crystal & symmetry & experiment & method & result \\
\hline
U2ZrSe3S3 & P-62m & - & r²SCAN & maximum on-site magnetic moment 1.92 μB; μ_0M_s 0.25 T; abs(P(E$_{F}$)) 79 %; energy of the lowest non-ferromagnetic order relative to the ferromagnetic state 2 meV per magnetic atom \\
LiCeCuP$_{2}$ & P3m1, No. 156 & - & HSE & calculated E$_{g}$ 1.17 eV \\
diindium tritelluride (In$_{2}$Te$_{3}$) & Cc, No. 9 & In2Te3 (α, F-43m): band gap = 1.1 eV (298 K) & r²SCAN+rVV10 & calculated E$_{g}$ 0.96 eV \\
Cs$_{2}$KRhCl$_{6}$ & Fm-3m, No. 225 & - & GGA-PBE & mass per unit volume 3.27 g cm⁻³; decomposition energy ΔE$_{d}$ (compound minus competing phases) -30 meV/atom; E$_{coh}$ 3.17 eV per atom \\
RbZnAs & P6$_{3}$/mmc, No. 194 & - & HSE & calculated E$_{g}$ 1.01 eV \\
lithium tungsten oxide (Li$_{2}$WO$_{4}$) & R3, No. 146 & Li2WO4 (C2/c): volume = 10.36 Å³/atom (diffraction) & GGA-PBE & cell volume per atom 18.2 Å³ per atom \\
CsRbPtAs2 & Cmcm & - & r²SCAN+rVV10 & calculated E$_{g}$ 0.73 eV \\
Sc$_{3}$P$_{2}$ & Pnma, No. 62 & - & r²SCAN & cell volume per atom 18.9 Å³ per atom \\
BiTa7O19 & P-6c2 & - & r²SCAN+rVV10 & modulus of elasticity in shear 50 GPa; Young's modulus (Y) 138 GPa \\
CsRbFe2O4 & P21 & - & r²SCAN+U & maximum on-site magnetic moment 3.67 μB; μ_0M_s 0.00 T; energy of the lowest non-ferromagnetic order relative to the ferromagnetic state -339 meV per magnetic atom \\
TaMnSi & P-62m, No. 189 & - & r²SCAN & magnetic moment per atom 0.00 μB per atom \\
CoCu$_{2}$Be$_{2}$ & I4/mmm, No. 139 & - & GGA-PBE & cell volume per atom 9.8 Å³ per atom \\
Pt4Se3Br2 & C2/c & - & r²SCAN+rVV10 & cell volume per atom 22.9 Å³ per atom \\
YCuAl & P-62m, No. 189 & - & r²SCAN & magnetic moment per atom 0.00 μB per atom \\
LiReO$_{2}$F$_{4}$ & P-42$_{1}$m, No. 113 & - & r²SCAN+rVV10 & magnetic moment per atom 0.00 μB per atom \\
Li$_{2}$BaMg$_{2}$Te$_{4}$ & C222, No. 21 & - & GGA-PBEsol & cell volume per atom 31.8 Å³ per atom \\